| crystal | space group | method | mean atomic volume [Å³/atom] | expt. |
|---|---|---|---|---|
| MnP-type molybdenum monoarsenide | Pnma, no. 62 | PET-OMat-S (machine-learned potential) | 16.5 | - |
| MoWSe4 | C2/m, no. 12 | r²SCAN+D3(BJ) | 20.5 | - |
| AuCuAl2 | P21/m | DFT (PBEsol) | 15.4 | - |
| double perovskite ReLiBa2O6 | - | DFT (PBE) | 13.7 | - |
| Sr4As2O | I4/mmm, no. 139 | DFT (PBE) | 27.9 | - |
| aluminum monoselenide | C2/m, no. 12 | SevenNet-l3i5+D3(BJ) (machine-learned potential) | 25.1 | - |
| Rb2O6IBr | R3m | PBEsol+D3(BJ) | 16.8 | - |
| Al3GaInAs5 | R3m, no. 160 | DFT (PBE) | 24.7 | - |
| Zr4AsP7 | Pm, no. 6 | PET-OMat-S (machine-learned potential) | 17.2 | - |
| Na4Br3Cl | Pm-3m, no. 221 | DFT (PBEsol) | 25.2 | - |
| Ti2AgYO6 | Pmn21, no. 31 | DFT (PBEsol) | 11.1 | - |
| CuSc3S3Te2 | P-62m, no. 189 | DFT (PBE) | 33.2 | - |
| zirconium titanate | P21/m, no. 11 | CHGNet 0.3.0 (machine-learned potential) | 18.7 | - |
| Al2AsBi | R3m, no. 160 | DFT (PBEsol) | 27.6 | - |
| silicon | - | DFT (PBE) | 20.4 | volume 20.02 Å³/atom (298 K, diffraction) |
| Ga2In3P5 | I-4m2, no. 119 | DFT (PBE) | 24.1 | - |